## La2RuPd (space group No. 225), Ru_La⁰ center, 32-atom cell, from the pure elements
WC results
remark: doubtful: it includes the strain energy of another functional's geometry
formation enthalpy: 2.90 eV

## ordered BaIn2.5Al1.5 (space group No. 21), Ga_Al center (5-fold site), 1 in 9
HSE06 hybrid DFT results
density of electronic states g(E) within roughly 0.4 eV on either side of the Fermi level: 0.231 states/eV per atom

## Y2Fe3Si (space group No. 194)
r2SCAN meta-GGA results
remark: doubtful
E_form: -0.23 eV/atom

## rock-salt GaN (space group Fm-3m), Mo substituting for Ga, 1 in 27
DFT-LDA results
remark: doubtful: the run may have ended in a false, metastable or unconverged electronic or spin state
total magnetic moment per cell: 0.000 μB
maximum local spin moment: 0.000 μB

## YScInN3 (space group No. 129), (100)-oriented surface, 9.9 Å film
r2SCAN meta-GGA results
electron affinity χ: 3.08 eV

## titanium orthosilicate (space group No. 14), (001)-oriented surface, 9.5 Å film
MACE-MPA-0 (machine-learned potential) results
specific surface energy: 0.98 J/m2

## Mg2La3Ag (space group No. 123)
HSEsol results
theoretical energy band gap: 0.00 eV

## Hf2NbGa (space group No. 123)
HISS results
density of electronic states g(E) within roughly 0.2 eV on either side of the Fermi level: 0.744 states/eV per atom
average electron speed at the Fermi level: 4.517 10⁵ m/s

## BaHAt (space group No. 129), (100)-oriented surface, 7.1 Å film
r2SCAN meta-GGA results
electron affinity χ: 1.47 eV

## NbNi (space group No. 123), (110)-oriented surface, 5.7 Å film
DFT-LDA results
remark: doubtful: it includes the strain energy of another functional's geometry
specific surface energy: 2.58 J/m2

## IrPdCuGa (space group No. 216), (110)-oriented surface, 6.3 Å film
r2SCAN meta-GGA results
density of electronic states g(E) within roughly 0.2 eV on either side of the Fermi level: 0.754 states/eV per atom

## Ru2Ni3Al2Si3 (space group Amm2)
GGA-PBEsol results
remark: doubtful: the cell and its end members may not have kept one structure
alloy formation enthalpy from the Cmmm parent compounds Ru2Ni3Al5 and Ru2Ni3Si5: -60.37 meV atom⁻¹

## ordered HgS0.5Te0.5 (space group No. 122), Se_S center, 1 in 8
DFT-LDA results
remark: doubtful: it includes the strain energy of another functional's geometry
substitutional energy: 0.14 eV

## Sc2Ir6B (space group No. 225), (111)-oriented surface, 9.2 Å film
HSE06 hybrid DFT results
remark: doubtful: it includes the strain energy of another functional's geometry
specific surface energy: 2.74 J/m2

## In3GaAl2N6 (space group R3), Si substituting for Ga, 1 in 4
GGA-PBEsol results
substitutional energy: -0.38 eV

## CaPdAlSi2 (space group No. 119)
r2SCAN+SOC results
density of electronic states g(E) within roughly 0.4 eV on either side of the Fermi level: 0.200 states/eV per atom

## ordered InAs0.8Sb0.2 (space group No. 8), Va_As⁰ center (site 1 of 2), 30-atom cell, from the pure elements
SevenNet-l3i5 (machine-learned potential) results
formation enthalpy: 1.69 eV

## MgAu3Zn4 (space group No. 12), (010)-oriented surface, 7.3 Å film
r2SCAN meta-GGA results
mean NN distance: 2.611 Å
slab thickness between the outermost nuclei: 6.222 Å
minimum nearest-neighbour distance: 2.566 Å

## ordered Ba0.5Sr0.5Ag4Zn (space group No. 187)
optPBE-vdW results
density of electronic states g(E) within roughly 0.4 eV on either side of the Fermi level: 0.404 states/eV per atom
alloy formation enthalpy from the P-6m2 parent compounds SrAg4Zn and BaAg4Zn: 0.345 meV atom⁻¹

## SrAl2Te4 (space group P4/nbm), Mg substituting for Al (site 2 of 2), 1 in 8
PET-OMat-S+D3(BJ) (machine-learned potential) results
substitutional energy: -0.13 eV

## Nb3W4 (space group No. 166), (0001)-oriented surface, 12.9 Å film
r2SCAN meta-GGA results
electron work function: 3.54 eV

## Ti6Sn2O (space group No. 225), Va_Sn⁰ center, 36-atom cell
r2SCAN meta-GGA results
density of electronic states g(E) within roughly 0.4 eV on either side of the Fermi level: 0.946 states/eV per atom

## Rb2AgVSe4 (space group No. 70)
r2SCAN meta-GGA results
volume per atom: 31.5 Å^3/atom
measured: volume 30.71 Å³/atom (diffraction)

## potassium nitrite (space group No. 14), (010)-oriented surface, 14.3 Å film
HSEsol results
theoretical energy band gap: 4.21 eV